First-principles data

optB86b-vdW run on Ta2TeSe3 in P3m1 finished: volume = 23.0 Å³/atom
r2SCAN run on hexagonal NaBaPt4Ga2 in P-6m2 finished: volume = 22.2 Å³/atom
r2SCAN+rVV10 run on V3S4 in C2/m finished: volume = 16.4 Å³/atom; vs lab value: volume = 15.62 Å³/atom (diffraction)
r2SCAN run on orthorhombic Mn6PdAu2 in Immm finished: volume = 15.4 Å³/atom
r2SCAN run on orthorhombic Pa2Ru2Sn in Cmmm finished: volume = 21.7 Å³/atom
r2SCAN+rVV10 run on BaAl2SiS6 in P1 finished: volume = 22.6 Å³/atom
r2SCAN+U run on angelellite (Fe4O3(AsO4)2) finished: volume = 11.2 Å³/atom; vs lab value: volume = 11.08 Å³/atom (diffraction)
PBE run on tetragonal TaBO4 (tantalum borate) in I4_1/a finished: volume = 8.3 Å³/atom; vs lab value: TaBO4 (I41/amd): volume = 8.82 Å³/atom (diffraction)
r2SCAN+rVV10 run on orthorhombic Rb2NiO3 in Cmcm finished: volume = 16.0 Å³/atom
r2SCAN+rVV10 run on hexagonal CaGaSn in P6_3/mmc finished: volume = 25.2 Å³/atom
r2SCAN run on trigonal NaCo2Al3O9 in P-3 finished: volume = 9.2 Å³/atom
PBE run on trigonal Ta2Si4C7 in P-3m1 finished: volume = 10.9 Å³/atom
PBE run on Hf3ZrNi2 in Fmm2 finished: volume = 18.1 Å³/atom
r2SCAN+U run on monoclinic MgMn19O20 in C2/m finished: volume = 10.9 Å³/atom
r2SCAN run on tetragonal ZrCrGe in P4/nmm finished: volume = 17.3 Å³/atom
r2SCAN+D3 run on rhombohedral ZrNBr (zirconium nitride bromide) in R-3m finished: volume = 18.7 Å³/atom; vs lab value: ZrNBr (Pmmn): volume = 21.37 Å³/atom (diffraction)